{"formula": "HfV3In2C2", "sg": "P3m1", "xc": "PET-OMAD-S (machine-learned potential)", "remark": "without LO-TO splitting", "top optical phonon [cm-1]": 684}
{"formula": "monoclinic Na₂AgTl₃S₆", "sg": "C2/m", "case": "+2.25% biaxial strain in the (001) plane, other dimensions held", "xc": "mBJ", "calculated band gap [eV]": 0.9}
{"formula": "orthorhombic CdSr₂PtO₅", "sg": "Immm", "xc": "GGA-PBEsol", "density of states within about 0.2 eV of the Fermi level [states/eV per atom]": 0.175}
{"formula": "tetragonal NiSiP₂", "sg": "P-4m2", "xc": "HSE", "density of states within about 0.2 eV of the Fermi level [states/eV per atom]": 0.232, "mean Fermi velocity [10⁵ m/s]": 7.797}
{"formula": "tetragonal Tl₂MnSnTe₄", "sg": "I-42m", "case": "+2% biaxial strain in the (001) plane", "xc": "MN15-L", "net moment [μB/atom]": 0.0}
{"formula": "rhombohedral CsSrCaO₆Br", "sg": "R3", "xc": "DSH", "calculated band gap [eV]": 5.3}
{"formula": "monoclinic Li₂HgSiS₂Se₂", "sg": "C2", "xc": "PET-OMat-S (machine-learned potential)", "volume [Å³/atom]": 23}
{"formula": "monoclinic MgHfSi₂O₇", "sg": "C2", "xc": "SCAN+rVV10", "median energy of the optical transitions [eV]": 11.94}
{"formula": "RuAl2", "sg": "Fddd", "xc": "HSE", "lattice constant a [Å]": 4.692, "lattice constant b [Å]": 7.966, "lattice constant c [Å]": 8.749, "density [g/cm³]": 6.298, "mean distance to the nearest neighbour [Å]": 2.560, "shortest distance from Ru to its first shell of neighbours [Å]": 2.560, "expt.": "a = 4.715 Å (on the paper's own axes), density 6.206 g/cm³ (X-ray)"}
{"formula": "Y3RuSn3Ge2", "sg": "P-62m", "case": "-1.5% uniaxial strain along [1-100]", "xc": "HSE", "density of states within about 0.2 eV of the Fermi level [states/eV per atom]": 0.407, "uniaxial stress, positive in tension [GPa]": 0.955}
{"formula": "Mg3V2Se8", "sg": "R-3m", "xc": "optB86b-vdW", "remark": "doubtful: the gap is so narrow that the bands may be inverted", "mean electron mass [m_e]": 0.90}
{"formula": "KCoF3", "sg": "P4/mmm", "case": "+1.5% uniaxial strain along [001]", "xc": "r²SCAN", "mean transverse strain [%]": -0.292}